DFT results

Calculations on marcasite-type RuAs2 (Pnnm) with LDA yield a shear modulus (Hill average) of 118.4 GPa, a Young's modulus (Hill average) of 289.6 GPa, a Poisson's ratio (Hill average) of 0.223, a longitudinal speed of sound in a polycrystal of 6.303 km/s and a transverse speed of sound in a polycrystal of 3.764 km/s.
With PET-MAD-S 1.6 (machine-learned potential), we obtain for Ti3CoPd2Ge3 (Amm2, no. 38) (ε_[001] = +1%, uniaxial) an energy relative to the unstrained cell of 0.817 meV/atom and a uniaxial stress, positive in tension of 1.668 GPa.
Calculations on ZrGeSi4N8 (R3m, no. 160) ((11-20) in-plane biaxial strain of +2%) with GFN1-xTB (tight binding) yield a volume of 10 Å³/atom.
When ScN (Fm-3m) is measured, the bulk modulus is 221 GPa (powder, synchrotron XRD in a diamond anvil cell to 53.9 GPa). With PBE, we obtain for B1 scandium(III) nitride a bulk modulus of 200 GPa.
Calculations on Ti4TaCN4 (Imm2, no. 44) with r2SCAN yield a density of states within about 0.2 eV of the Fermi level of 0.402 states/eV per atom.
With PBE, we obtain for ordered Sn0.5Ge0.5Se (Pmc21, no. 26) (ε_[100] = -1%, uniaxial) a mean electron effective mass of 0.26 m_e.
With SevenNet-l3i5 (machine-learned potential), we obtain for Fe3Pt2 (P4/mmm, no. 123) a volume of 14 Å³/atom.
With PBEsol, we obtain for SrHfCu8Ge2 (Cmmm, no. 65) ((010) in-plane biaxial strain of -1.6%) a longest distance from Sr to its first shell of neighbours of 2.894 Å and a strain normal to the (010) plane of 1.385 %.
Calculations on MnFe2Ni9 (P4/mmm, no. 123) with r2SCAN yield a net magnetic moment of 1.3 μB/atom.
With optB88-vdW, we obtain for 2H-tungsten(IV) selenide (P = 6 GPa) a lowest optical phonon at the zone centre (negative if imaginary) of 37.85 cm⁻¹.
With PBE, we obtain for α-cobalt metal (+1.6% (0001) biaxial strain, out-of-plane dimension fixed) (remark: without LO-TO splitting) a highest zone-center phonon frequency of 216 cm-1.
Experimentally, CdTe (F-43m) has a shear modulus of 14.2 GPa, a Young's modulus of 37 GPa (zincblende), a C11 of 53.3 GPa (single crystal, 293 K, ultrasonic), a C12 of 38.4 GPa (zincblende, 77 K) and a C44 of 20.18 GPa (zinc blende, 298 K). Calculations on zinc-blende cadmium(II) telluride (F-43m, no. 216) with PBEsol yield a shear modulus (Hill average) of 14.03 GPa, a Young's modulus (Hill average) of 37.83 GPa, an elastic constant C11 of 52.74 GPa, an elastic constant C12 of 35.77 GPa and an elastic constant C44 of 19.66 GPa.